At the r²SCAN+D4 level, tetragonal Nb3Se2 in I4/mmm, No. 139 shows a mean atomic volume of 20 Å^3/atom.

According to r2SCAN, Ba3InN in Pm-3m has a mean atomic volume of 35 Å^3/atom.

At the HSE06 level, monoclinic LaCO in C2/m, No. 12 shows a mean atomic volume of 17 Å^3/atom.

At the r2SCAN level, monoclinic Co15SiB16 in Cm, No. 8 shows a mean atomic volume of 8 Å^3/atom.

At the r2SCAN level, orthorhombic MgRuGa2 in Cmcm, No. 63 shows a mean atomic volume of 16 Å^3/atom.

According to r2SCAN, Al4GeS4 in F-43m has a mean atomic volume of 28 Å^3/atom.

At the r2SCAN level, orthorhombic BaMg2O3 in Immm, No. 71 shows a mean atomic volume of 13 Å^3/atom.

At the r2SCAN level, Hf7TaO16 in P1 shows a mean atomic volume of 11 Å^3/atom.

According to LDA, Hf4Zr3N8 in C2/m has a mean atomic volume of 12 Å^3/atom.

At the r²SCAN+rVV10 level, tetragonal Pt3TlAs in P4mm, No. 99 shows a mean atomic volume of 19 Å^3/atom.

At the r2SCAN level, NaLi3GeO4 in I4/m shows a mean atomic volume of 11 Å^3/atom. Experimentally, NaLi3GeO4 (I41/a) has a volume of 10.90 Å³/atom (293 K, diffraction).

At the r²SCAN+rVV10 level, trigonal Ba6PtTi5O18 in P3m1, No. 156 shows a mean atomic volume of 13 Å^3/atom.

According to r²SCAN+rVV10, orthorhombic Ti3AlB4 in Pmmm, No. 47 has a mean atomic volume of 10 Å^3/atom.

At the r²SCAN+rVV10 level, CsAgSn3 in I4mm shows a mean atomic volume of 30 Å^3/atom.

At the r²SCAN+U level, tetragonal WMo2O6 in P4_2/mnm, No. 136 shows a mean atomic volume of 12 Å^3/atom.

At the r2SCAN level, tetragonal TmZr2Pd9 in P4/mmm, No. 123 shows a mean atomic volume of 16 Å^3/atom.

At the HSE06 level, orthorhombic CdZn3O4 in Pmn2_1, No. 31 shows a mean atomic volume of 13 Å^3/atom.

At the r2SCAN level, HfSiS in P4/nmm shows a mean atomic volume of 17 Å^3/atom. In the lab, it shows a volume of 16.52 Å³/atom (diffraction).

At the r2SCAN level, monoclinic Co5Ir2 in C2/m, No. 12 shows a mean atomic volume of 12 Å^3/atom.

According to r²SCAN+rVV10, L21 ThAu2In has a mean atomic volume of 22 Å^3/atom. Measurements on it find a volume of 22.09 Å³/atom (diffraction).

According to r²SCANh, rhombohedral Ca8In16O31Se in R3m, No. 160 has a mean atomic volume of 14 Å^3/atom.

At the r²SCAN+rVV10 level, hexagonal barium fluoride phosphate (Ba5(PO4)3F) in P6_3/m, No. 176 shows a mean atomic volume of 16 Å^3/atom.

At the r2SCAN level, orthorhombic CaNiIn2 in Cmcm, No. 63 shows a mean atomic volume of 21 Å^3/atom.

At the r²SCAN+rVV10 level, wolframite-type scandium tantalate shows a mean atomic volume of 12 Å^3/atom.